When Cr5B3 (space group I4/mcm) (at 12 GPa) is calculated with AM05, the calculated band gap is 0.0 eV. In experiments on Cr5B3 (I4/mcm) at ambient pressure, the band gap is 0 eV (metallic, no gap).

We ran DFT (LDA) on xenon (space group P63/mmc) (at a pressure of 6 GPa) and found that its calculated band gap is 6.2 eV. In the lab, Xe (Fm-3m) at ambient pressure shows an optical gap of 8.36 eV (n=1 exciton in VUV absorption).

When BiSbS3 (space group Cc) is calculated with DFT-PBEsol, the calculated band gap is 0.5 eV.

We ran DFT (LDA) on Hf6NiGa2 (space group P-62m) (-1.5% uniaxial strain along [0001]) and found that its calculated band gap is 0.0 eV.

We ran DFT-HSE06 on SiSbTe3 (space group Cm) (Cm chemical order, 33% hetero-pairs) and found that its calculated band gap is 0.0 eV. Experiment gives SiSbTe3 (R-3) a band gap of 0.6 eV (powder, optical absorption edge).

We ran DFT-PBEsol on Pb5SO8 (space group P21/c) (+1% biaxial strain in the (001) plane) and found that its calculated band gap is 2.3 eV.

We ran DFT-r2SCAN on ZrPt8 (space group I4/mmm) (keeping the Pt8Al lattice) and found that its calculated band gap is 0.0 eV.

When ordered CsCaAs0.25P0.25Sb0.5 (space group Fmm2) is calculated with DFT-r2SCAN, the calculated band gap is 2.0 eV.

We ran rMS-RPBEl on Rh3Co3Ti2 (space group R-3m) and found that its calculated band gap is 0.0 eV.

We ran DFT-PBEsol on Cu2MgSiSe4 (space group Pmn21) (biaxial ε∥ = +1.5%, (010) plane) and found that its calculated band gap is 0.8 eV.

When Au2MgF12 (space group P-4m2) (at a pressure of 0.5 GPa) is calculated with B3LYP, the calculated band gap is 3.5 eV.

When ordered SnCd0.5Hg0.5Se2 (space group P2/m) (keeping the Sn2CdHgS4 lattice) is calculated with BLYP, the calculated band gap is 0.0 eV.

We ran DFT-HSE06 on Cd5Zn2Se2Te5 (space group R3m) (+0.8% uniaxial strain along [0001]) and found that its calculated band gap is 1.0 eV.

We ran DFT-PBEsol on Bi2SeO6 (space group Cmce) and found that its calculated band gap is 0.6 eV.

We ran MS-B86bl on In2Cu2BiSb (space group P-4m2) and found that its calculated band gap is 0.0 eV.

When Fe5Hf (space group F-43m) (biaxial ε∥ = -2%, (001) plane) is calculated with DFT-HSE06, the calculated band gap is 0.0 eV.